Simulation summary

crystal & symmetry & case & theory & volume [Å³ per atom] & experimental value \\
\hline
YbCo2Ga2 & I4/mmm & biaxial ε∥ = -2%, (001) plane & PBEsol & 15.3 & - \\
SbTaO4 & Cmc21 & - & r2SCAN & 13.8 & SbTaO4 (Pnna): volume 13.37 Å³/atom (diffraction) \\
SrZn5Se6 & C2/m & - & HSE06 & 21.7 & - \\
ordered Ba1.5Sr0.5GeO4 & Amm2 & - & PBEsol & 14.2 & - \\
C7H4Br2O & P21/m & - & r²SCAN+rVV10 & 12.5 & volume 12.96 Å³/atom (123 K, diffraction) \\
ordered FeTe0.5Se0.5S & Pm & 12 GPa & rMS-RPBEl & 15.0 & - \\
ZrTe & P63mc & - & PET-OMat-S (machine-learned potential) & 28.8 & ZrTe (P-6m2): volume 23.63 Å³/atom (diffraction) \\
CrRh & Pmma & - & MACE-MPA-0 (machine-learned potential) & 13.1 & - \\